DFT results

| Crystal | Symmetry | System | Method | Volume [A^3/atom] | measured |
|---|---|---|---|---|---|
| MgPbO$_2$ | P4/nmm, no. 129 | uniaxial strain ε = +0.8% along [001] | PET-OMAD-S (machine-learned potential) | 18.0 | - |
| LaZnSbO | P4/nmm, no. 129 | - | SevenNet-l3i5 (machine-learned potential) | 21.8 | - |
| rutile NbO$_2$ | - | - | PBE | 12.0 | NbO2 (I41/a): volume = 11.72 Å³/atom (diffraction) |
| Yb$_2$SO | P4/mmm, no. 123 | ε$_{biax}$ = -2% in the (001) plane | r²SCAN | 17.1 | - |
| Au$_5$Sb | R32, no. 155 | - | LDA | 17.9 | - |
| rock salt ScN | - | - | r²SCAN | 11.4 | volume = 11.39 Å³/atom (diffraction) |
| Hf$_2$ZrNbO$_8$ | Amm2, no. 38 | - | SevenNet-l3i5 (machine-learned potential) | 11.4 | - |
| BiAl3O6 | No. 146 | - | r²SCAN | 10.0 | - |
| TiO2 | Fd-3m | -1.5% biaxial strain in the (110) plane | Buckingham (force field) | 25.3 | unstrained TiO2 (P42/mnm): volume = 10.38 Å³/atom (diffraction) |
| TiWN$_2$ | R$\bar{3}$m, no. 166 | under 8 GPa pressure | PET-OMAD-S (machine-learned potential) | 9.4 | - |
| Ag$_2$GaVTe$_4$ | I$\bar{4}$, no. 82 | uniaxial strain ε = +1% along [001] | BLYP | 33.6 | - |
| IrRhAl$_2$ | P4/mmm, no. 123 | - | PBE | 13.6 | - |
| ZrTiN2 | Cmmm | - | PET-MAD-S 1.6 (machine-learned potential) | 10.9 | - |
| double perovskite Ca$_2$TiSiO$_6$ | - | ε$_{biax}$ = +1.5% in the (001) plane | PBEsol | 10.3 | unstrained Ca2TiSiO6 (Fm-3m): volume = 10.17 Å³/atom (diffraction) |
| W$_6$Mo | Fmmm, no. 69 | - | PBE | 16.2 | - |
| CrMoN$_2$ | P3m1, no. 156 | uniaxial strain ε = -3% along [1$\bar{1}$00] | PET-OMat-S (machine-learned potential) | 9.1 | - |
| ThCr2Si2-type Co2PrSi2 | - | +0.8% biaxial strain in the (001) plane | CHGNet 0.3.0 (machine-learned potential) | 15.8 | - |
| NaLiTa$_2$O$_6$ | R3, no. 146 | - | PBEsol | 12.0 | - |
| TaGe$_2$ | P6$_2$22, no. 180 | - | r2SCAN+SOC | 16.0 | volume = 15.79 Å³/atom (diffraction) |
| BaSrZr$_2$O$_6$ | Amm2, no. 38 | ε$_{biax}$ = +0.8% in the (100) plane | MACE-MPA-0 (machine-learned potential) | 15.3 | - |
| LaBi$_2$AlO$_6$ | R3, no. 146 | - | PET-OMat-S (machine-learned potential) | 14.8 | - |
| CdZnSiO4 | Imma | - | PBEsol | 11.0 | - |
| SnGe | R-3m | -1.5% biaxial strain in the (11-20) plane | r²SCAN | 28.6 | - |
| Al$_2$ScInN$_4$ | P2/m, no. 10 | uniaxial strain ε = +0.8% along [001] | r²SCAN | 10.2 | - |
| CdZnSeTe | P3m1, no. 156 | - | PET-OMat-S (machine-learned potential) | 29.8 | - |
| CsKFe$_4$As$_4$ | Cmmm, no. 65 | uniaxial strain ε = -2.25% along [100] | MACE-MPA-0 (machine-learned potential) | 20.8 | - |
| ZrSnS2Se2 | Pm | +1.2% biaxial strain in the (100) plane | LDA | 23.5 | - |
| cubic perovskite BaMoO3 | Pm-3m | at 6 GPa | PBE | 13.0 | - |
| La2CuTiSe6 | Fm-3m | - | PBEsol | 22.9 | - |
| CoSnN$_2$ | P3m1, no. 156 | - | PET-OMat-S (machine-learned potential) | 13.1 | - |
| FePd | R$\bar{3}$m, no. 166 | under 3 GPa pressure | EAM (force field) | 13.1 | - |
| wurtzite AlN | - | uniaxial strain ε = -0.5% along [0001] | SevenNet-l3i5+D3(BJ) (machine-learned potential) | 10.4 | unstrained AlN (P63mc): volume = 10.43 Å³/atom (diffraction) |